First-principles data

According to DFT-PBE, Ga2Al3P2As3 (R3m, rhombohedral) has a volume of 22.5 Å³ per atom. According to GFN1-xTB (tight binding), zinc-blende gallium(III) arsenide (F-43m, cubic) (-3% axial strain in the [001] direction) has a volume of 23.9 Å³ per atom. In experiments on unstrained GaAs (F-43m), the volume is 22.59 Å³/atom (diffraction). According to GFN1-xTB (tight binding), In4P3As (Cm, monoclinic) has a volume of 26.9 Å³ per atom. According to PET-MAD-S 1.6 (machine-learned potential), linnaeite (cobalt(II,III) sulfide) ((110)-plane biaxial strain: +1.5%) has a volume of 14.3 Å³ per atom. In the lab, unstrained Co3S4 (Fd-3m) shows a volume of 14.84 Å³/atom (diffraction). At the PET-MAD-S 1.6 (machine-learned potential) level, Hf2N2S (P63/mmc, hexagonal) shows a volume of 14.2 Å³ per atom. According to MACE-MPA-0 (machine-learned potential), quartz (silicon dioxide) (P3221, trigonal) has a volume of 13.4 Å³ per atom. When SiO2 (P3221) is measured, the volume is 12.56 Å³/atom (diffraction). According to SevenNet-l3i5 (machine-learned potential), the scandium lutetium aluminum oxide ScLuAl2O6 (I-42m, tetragonal) has a volume of 9.8 Å³ per atom. At the PBE+D3(BJ) level, BiPTe2 (P3m1, trigonal) shows a volume of 27.9 Å³ per atom. According to DFT-PBEsol, NbW2Ge3Si3 (I4mm) has a volume of 14.4 Å³ per atom. At the CHGNet 0.3.0 (machine-learned potential) level, the hafnium zirconium titanium selenide HfZrTi2Se8 (Pmm2, orthorhombic) ((001)-plane biaxial strain: +2%) shows a volume of 25.4 Å³ per atom. According to DFT-PBEsol, calcium difluoride (CaF2) (Fm-3m, cubic) has a volume of 13.3 Å³ per atom. Experiment gives CaF2 (Fm-3m) a volume of 13.59 Å³/atom (diffraction). According to rev-vdW-DF2, Ag2PbPI (P3m1, trigonal) has a volume of 26.6 Å³ per atom. According to GFN1-xTB (tight binding), ZrSi2N4 (P21/m, monoclinic) has a volume of 12.8 Å³ per atom. According to DFT-PBEsol, the zinc cadmium tungsten nitride ZnCd2WN4 (Pc, monoclinic) ((001)-plane biaxial strain: -1.5%) has a volume of 13.9 Å³ per atom. At the PBE+D3(BJ) level, Mo2SSe2Te (P3m1, trigonal) (2 GPa) shows a volume of 19.4 Å³ per atom. At the SevenNet-0+D3(BJ) (machine-learned potential) level, beta-indium(II) selenide (P63/mmc, hexagonal) shows a volume of 29.8 Å³ per atom. At the SevenNet-0 (machine-learned potential) level, SnGe2Se3 (I4/mmm) shows a volume of 24.9 Å³ per atom. According to DFT (LDA), the magnesium zinc oxide MgZnO2 (P3m1, trigonal) (25% unlike-species pairs, P3m1 ordering) has a volume of 11.6 Å³ per atom. At the GFN1-xTB (tight binding) level, Sn2Ge5Si (I-42m, tetragonal) ((001)-plane biaxial strain: -2%) shows a volume of 25.3 Å³ per atom. According to DFT-PBEsol, SrCaRu2O6 (Amm2) has a volume of 11.3 Å³ per atom. At the DFT-PBEsol level, AlNbP2Cl2 (P2/m, monoclinic) shows a volume of 18.2 Å³ per atom. At the GFN1-xTB (tight binding) level, SnSi4C3Ge2 (P3m1, trigonal) shows a volume of 15.5 Å³ per atom. According to DFT-PBEsol, C11b Cr2Al (-1% axial strain in the [110] direction) has a volume of 12.2 Å³ per atom. According to DFT-PBEsol, AlBN2 (P3m1, trigonal) (4 GPa) has a volume of 8.1 Å³ per atom. According to PET-MAD-S 1.6 (machine-learned potential), antiperovskite La3PbC has a volume of 28.2 Å³ per atom. According to WC, wurtzite cadmium(II) sulfide (P63mc, hexagonal) (-0.8% axial strain in the [11-20] direction) has a volume of 24.5 Å³ per atom. When unstrained CdS (P63mc) is measured, the volume is 25.12 Å³/atom (diffraction). According to DFT-r2SCAN, the molybdenum tungsten silicide Mo3WSi8 (Immm, orthorhombic) has a volume of 13.4 Å³ per atom. According to MACE-MPA-0 (machine-learned potential), the Co-Ni compound CoNi (P4/mmm, tetragonal) ((001)-plane biaxial strain: +1.5%) has a volume of 11.1 Å³ per atom. At the SevenNet-0 (machine-learned potential) level, KCrAs2O7 (C2, monoclinic) shows a volume of 18.4 Å³ per atom. At the SevenNet-l3i5 (machine-learned potential) level, ScBN2 (P3m1, trigonal) shows a volume of 10.1 Å³ per atom. According to DFT-PBEsol, rubidium chloride (RbCl) (Pm-3m, cubic) ((110)-plane biaxial strain: -0.5%) has a volume of 29.2 Å³ per atom. Experiment gives unstrained RbCl (Fm-3m) a volume of 35.60 Å³/atom (diffraction). At the DFT (LDA) level, spinel HgAl2S4 shows a volume of 19.0 Å³ per atom. In experiments on HgAl2S4 (I-4), the volume is 22.07 Å³/atom (diffraction).